DFT results

Within r²SCAN+D4, zavaritskite (BiOF) (No. 129) is found to have a lowest optical vibration at Γ of 30 cm⁻¹ and a highest vibration at Γ, with the longitudinal shift of 589 cm⁻¹.
Within HSE06, ZrIBr (No. 62) is found to have a calculated band gap of 0.89 eV.
Na<sub>3</sub>PaTe<sub>4</sub> (No. 65) was studied in HSE06 with spin-orbit coupling, where its excess of the least direct gap over the band gap by HSE06 with spin-orbit coupling equals 0.10 eV and its narrowing of HSE06's band gap by spin-orbit coupling equals 0.22 eV.
Within r²SCAN, RbBi2O2F3 (Cmcm) is found to have a net moment of 0.00 μB per atom.
Within r²SCAN+rVV10, BaGeSe<sub>3</sub> (No. 4) (spin-paired calculation) is found to have a calculated band gap of 1.74 eV.
Within r²SCAN, TlVOF<sub>4</sub> (No. 75) is found to have a calculated band gap of 2.75 eV.
Within r²SCAN, YGaC (No. 63) is found to have an energy of formation of -0.45 eV per atom.
La4PoO4Se (P4/mmm) (temperature: 300) was studied in Boltzmann equation in PET-MAD, on a structure that the potential relaxed and DFT didn't, where its mean lattice thermal conductivity at 300 K by the Boltzmann equation in a learned potential equals 8.00 W/(m K), its lattice thermal conductivity in its best direction at 300 K by the Boltzmann equation in a learned potential equals 10.64 W/(m K), its lattice thermal conductivity in its worst direction at 300 K by the Boltzmann equation in a learned potential equals 2.72 W/(m K), its ratio of the best direction's lattice thermal conductivity to the worst's at 300 K by the Boltzmann equation in a learned potential equals 3.91, its mean lattice thermal conductivity with one isotope of each element at 300 K by the Boltzmann equation in a learned potential equals 8.08 W/(m K) and its mean width of the phonons, as a share of their frequency, at 300 K by the Boltzmann equation in a learned potential equals 1.4 %.
TaNb6Bi (Pm-3) was studied in isotropic Eliashberg theory in PBEsol, where its superconducting temperature by isotropic Eliashberg theory equals 0.1 K.
LaScGeH (No. 139) was studied in GGA-PBEsol, where its net moment equals 0.00 μB per atom.
Li<sub>4</sub>TlSe (No. 63) was studied in GGA-PBE, where its density equals 4.56 g/cm³, its energy above competing phases equals 38 meV/atom, its cohesive energy equals 2.56 eV/atom and its states at Fermi level equals 0.15 per eV per atom.
Within HSE06, of the electrons alone, at long wavelengths, LiZnSb (No. 216) is found to have a birefringence of 0.000 and a refractive index of 3.730.
orthorhombic antiperovskite Sr<sub>3</sub>SiO was studied in Boltzmann equation in r²SCAN+rVV10, where its mean lattice thermal conductivity at 300 K by the Boltzmann equation in r2SCAN equals 2.70 W/(m K), its lattice thermal conductivity in its worst direction at 300 K by the Boltzmann equation in r2SCAN equals 2.63 W/(m K) and its ratio of the best direction's lattice thermal conductivity to the worst's at 300 K by the Boltzmann equation in r2SCAN equals 1.05.
Within HSE06, Cd(OH)Cl (No. 156) is found to have a calculated band gap of 3.96 eV.
TiO<sub>2</sub> (No. 227) was studied in HSE06, where its calculated least direct gap equals 4.94 eV. Experimentally, TiO2 (anatase, I41/amd) has a smallest direct gap of 3.98 eV (experiment quoted from earlier work).
Ba<sub>2</sub>S<sub>3</sub> (No. 109) was studied in r²SCAN+rVV10, where its energy of formation equals -1.96 eV per atom.